Simulation summary

- InBAsN (space group R3m): PBE+D3(BJ) cell volume per atom 14.9 Å³ per atom
- TaN (space group P-62m): PET-OMat-S (machine-learned potential) cell volume per atom 11.6 Å³ per atom; vs expt.: volume 11.34 Å³/atom (diffraction)
- praseodymium nitride (space group Fm-3m): r²SCAN cell volume per atom 16.7 Å³ per atom; vs expt.: volume 17.07 Å³/atom (diffraction)
- C1 Nb2 Si1 (space group Pmmn): PET-MAD-S 1.6 (machine-learned potential) cell volume per atom 14.0 Å³ per atom
- lithium calcium silicate (space group I-42m), under an applied pressure of 2.5 GPa: PET-MAD-S 1.6 (machine-learned potential) cell volume per atom 9.9 Å³ per atom; vs expt.: Li2CaSiO4 (I-42m) at ambient pressure: volume 10.33 Å³/atom (diffraction)
- hafnium germanate (space group I41md): SevenNet-l3i5 (machine-learned potential) cell volume per atom 11.3 Å³ per atom; vs expt.: HfGeO4 (I41/a): volume 10.34 Å³/atom (diffraction)
- ordered Ge0.5Si0.5Sb (space group R3m): rev-vdW-DF2 cell volume per atom 32.5 Å³ per atom
- Co1 Ir1 Ru1 (space group P3m1), uniaxial strain ∥ [11-20]: -1%: PET-OMat-S (machine-learned potential) cell volume per atom 13.1 Å³ per atom